Calculated properties

With r2SCAN meta-GGA, we obtain for IrSiSe (space group No. 14) a r2SCAN high-frequency relative permittivity of 14.73.
With r2SCAN meta-GGA, we obtain for Sc₄TaNb₃O₁₆ (space group No. 25) a r2SCAN high-frequency relative permittivity of 5.09.
With r2SCAN meta-GGA, we obtain for ZnBe₃Se₄ (space group No. 215) a r2SCAN high-frequency relative permittivity of 5.78.
With r2SCAN meta-GGA, we obtain for CaMgAl4C4 (space group P-3m1) a r2SCAN high-frequency relative permittivity of 7.71.
With r2SCAN meta-GGA, we obtain for Ba₂MoO₅ (space group No. 108) a r2SCAN high-frequency relative permittivity of 3.75.
Calculations on Li3Ag5Si4P8 (space group P2) with r2SCAN meta-GGA yield a r2SCAN high-frequency relative permittivity of 10.71.
With r2SCAN meta-GGA, we obtain for CaAs2O6 (space group P-31m) a r2SCAN high-frequency relative permittivity of 3.35.
Calculations on brannerite-type CdV₂O₆ (space group No. 12) with r2SCAN meta-GGA yield a r2SCAN high-frequency relative permittivity of 5.44.
Calculations on GeRuSe (space group No. 31) with r2SCAN meta-GGA yield a r2SCAN high-frequency relative permittivity of 19.25.
Calculations on CsBaBi (space group No. 129) with r2SCAN meta-GGA yield a r2SCAN high-frequency relative permittivity of 6.26.
With r2SCAN meta-GGA, we obtain for TaVO₅ (space group No. 85) a r2SCAN high-frequency relative permittivity of 5.05.
Calculations on GeSiAs₂ (space group No. 6) with r2SCAN meta-GGA yield a r2SCAN high-frequency relative permittivity of 5.08.
With r2SCAN meta-GGA, we obtain for BiGaO₃ (space group No. 8) a r2SCAN high-frequency relative permittivity of 5.07.
With r2SCAN meta-GGA, we obtain for CuSi₂BAs₄ (space group No. 82) a r2SCAN high-frequency relative permittivity of 14.00.
With r2SCAN meta-GGA, we obtain for clinopyroxene ZnSiO₃ a r2SCAN high-frequency relative permittivity of 3.05.
Calculations on BaCaMgWN₄ (space group No. 14) with r2SCAN meta-GGA yield a r2SCAN high-frequency relative permittivity of 5.41.
Calculations on forsterite (Mg₂SiO₄) (space group No. 62) with r2SCAN meta-GGA yield a r2SCAN high-frequency relative permittivity of 2.73.
With r2SCAN meta-GGA, we obtain for CuZn₂GaS₄ (space group No. 82) a r2SCAN high-frequency relative permittivity of 6.26.
Calculations on La₂Be₂O₅ (space group No. 15) with r2SCAN meta-GGA yield a r2SCAN high-frequency relative permittivity of 4.23.
With r2SCAN meta-GGA, we obtain for quartz-type BPO4 (space group P3121) a r2SCAN high-frequency relative permittivity of 2.71. Measurements on BPO4 (tetragonal I-4) find an electronic permittivity of 2.7 (single crystal, in the basal plane, 300 K, FTIR reflectivity).
Calculations on AsP (space group No. 36) with r2SCAN meta-GGA yield a r2SCAN high-frequency relative permittivity of 15.15.
Calculations on MgBe4Se5 (space group I-4) with r2SCAN meta-GGA yield a r2SCAN high-frequency relative permittivity of 5.34.
With r2SCAN meta-GGA, we obtain for Cu₂Ga₂Se₃S (space group No. 5) a r2SCAN high-frequency relative permittivity of 8.91.
Calculations on ZrTiO₄ (space group No. 13) with r2SCAN meta-GGA yield a r2SCAN high-frequency relative permittivity of 5.67.